DFT results

crystal	space group	case	theory	remark	result	measured
rutile titanium(IV) oxide	-	-	DFT-LDA	-	lowest optical phonon at the zone centre (negative if imaginary) 110.5 cm⁻¹; mean electronic relative permittivity 8.026; long-wavelength refractive index (mean over directions) 2.833	electronic permittivity 6.34 (average over crystal directions), refractive index 2.76 (rutile, average)
InLiO	#123	-	SevenNet-0 (machine-learned potential)	-	elastic constant C44 18.57 GPa; Poisson's ratio (Hill average) 0.298; longitudinal speed of sound in a polycrystal 4.257 km/s; transverse speed of sound in a polycrystal 2.284 km/s; elastic Debye temperature 316.1 K	-
ZrTi5N6	#12	+1.2% uniaxial strain along [100]	GGA-PBE	-	density of states within about 0.4 eV of the Fermi level 0.420 states/eV per atom; energy relative to the unstrained cell 1.770 meV/atom; uniaxial stress, positive in tension 4.709 GPa	-
DyNiGa3	#63	-	GGA-PBE	-	lattice constant a 5.924 Å; lattice constant b 10.18 Å; lattice constant c 5.844 Å	-
MoVS3Se	#156	-3.6% biaxial strain in the (0001) plane, other dimensions held	PBE+D3(BJ)	-	density of states within about 0.2 eV of the Fermi level 0.431 states/eV per atom; spin polarisation near the Fermi level -18.91 %; largest spin moment on one atom 0.473 μB; energy relative to the unstrained cell 37.49 meV/atom; mean in-plane stress, positive in tension -10.08 GPa	-
CoNiSi2	#26	at 6 GPa	GFN1-xTB (tight binding)	-	volume 12.4 Å³ per atom	-
HfPtS2Se2	-	sheet, +1.6% biaxial strain in its plane	r²SCAN	-	mean distance to the nearest neighbour 2.484 Å; height between the outermost atoms 3.097 Å; shortest distance from Pt to its first shell of neighbours 2.430 Å; longest distance from Pt to its first shell of neighbours 2.540 Å	-
La2RuAlO6	#123	at 4.5 GPa	GGA-PBEsol	-	net magnetic moment 0.01 μB per atom	-
SnSi4	R3m	on the lattice of GeSi4	GGA-PBEsol	-	mean distance to the nearest neighbour 2.320 Å; mean distance from the Sn site to its 4 nearest neighbours 2.462 Å	-
Sc3In2GaN6	#146	-	GGA-PBE	-	volume 14.5 Å³ per atom	-
copper monoxide	#186	-	GGA-PBE	-	volume 11.6 Å³ per atom	CuO (C2/c): volume 10.13 Å³/atom (diffraction)
HfSiN2O	#4	-	GGA-PBE	-	volume 15.8 Å³ per atom	-
Sn2SSe3	P-6m2	-	PBE+D3(BJ)	doubtful: it relaxed to a cell whose proportions differ from the given one's by over 8%	volume 23.5 Å³ per atom	-
Co2PAs2Cl	#4	-	SevenNet-0 (machine-learned potential)	-	bulk modulus 93 GPa	-
ordered NiGe0.4Si0.6	#123	-	GGA-PBEsol	-	lowest optical phonon at the zone centre (negative if imaginary) -27.43 cm⁻¹	-
Fe4Co3Ni	#65	-	MEAM (force field)	-	lowest optical phonon at the zone centre (negative if imaginary) 70.08 cm⁻¹	-
face-centered cubic iridium	-	-	GGA-PBEsol	-	elastic constant C44 282.4 GPa; Poisson's ratio (Hill average) 0.243; longitudinal speed of sound in a polycrystal 5.614 km/s; transverse speed of sound in a polycrystal 3.271 km/s	C44 270 GPa (0 K), Poisson's ratio 0.25 (polycrystal, 298 K), longitudinal speed of sound 5.38 km/s (298 K), transverse speed of sound 3050 m/s (fcc)
TiPt3Si3Ge	#6	-	PET-MAD-S 1.6 (machine-learned potential)	-	shear modulus (Hill average) 56.77 GPa; Young's modulus (Hill average) 150.8 GPa	-
trigonal caesium antimony bromide	#164	+2% uniaxial strain along [1-100], other dimensions held	HSE	-	calculated smallest direct gap 2.623 eV	unstrained Cs3Sb2Br9 (P-3m1): optical gap 2.3 eV (powder)
RuVO4	P21/c	-	GGA-PBEsol	-	lattice constant a 4.786 Å; lattice constant b 4.768 Å; lattice constant c 4.778 Å; density 6.580 g/cm³; mean distance to the nearest neighbour 1.929 Å; β of the conventional cell 90.47 °	-
ordered In0.25Al0.75N	#156	at 5 GPa	PBE+D3(BJ)	-	volume 11.4 Å³ per atom	-
Hf4TiTa5Si6	P3	-	GGA-PBEsol	-	calculated band gap 0.00 eV	-
TaTiWC3	#107	-	PET-OMat-S (machine-learned potential)	-	elastic constant C44 143.5 GPa; Poisson's ratio (Hill average) 0.266; longitudinal speed of sound in a polycrystal 6.885 km/s; transverse speed of sound in a polycrystal 3.889 km/s; elastic Debye temperature 585.0 K	-
monoclinic disilver telluride	-	+1.6% biaxial strain in the (010) plane	GGA-PBEsol	doubtful	density of states within about 0.4 eV of the Fermi level 0.097 states/eV per atom	-
LaYRh6Al4	#191	on the lattice of LaYRh6Sn4	WC	-	calculated band gap 0.00 eV	-
ordered GaP0.4As0.6	#44	-	r²SCAN	-	volume 21.7 Å³ per atom	-
Na2Pb2Cl3I3	P-4m2	-	DFT-LDA	-	calculated band gap 1.54 eV	-
VNbSe2S2	#156	-	DFT-LDA	-	net magnetic moment 0.11 μB per atom	-
Zn5S2SeTe2	#20	-	Stillinger-Weber (force field)	-	volume 24.0 Å³ per atom	-
Ge3Si3N8	Cc	+2.4% biaxial strain in the (001) plane	HSE06@PBE	-	calculated smallest direct gap 4.170 eV	-
SnGe2SiO8	#47	+1.5% biaxial strain in the (001) plane, other dimensions held	GGA-PBE	-	mean distance to the nearest neighbour 1.915 Å; shortest distance from O to its first shell of neighbours 1.867 Å; longest distance from O to its first shell of neighbours 2.016 Å	-
Cd3PbSe4	#38	-	GGA-PBEsol	-	density 5.825 g/cm³; mean distance to the nearest neighbour 2.675 Å; lattice constant a 4.355 Å; lattice constant b 9.099 Å; lattice constant c 12.38 Å; mean distance from the Se site to its 4 nearest neighbours 2.718 Å	-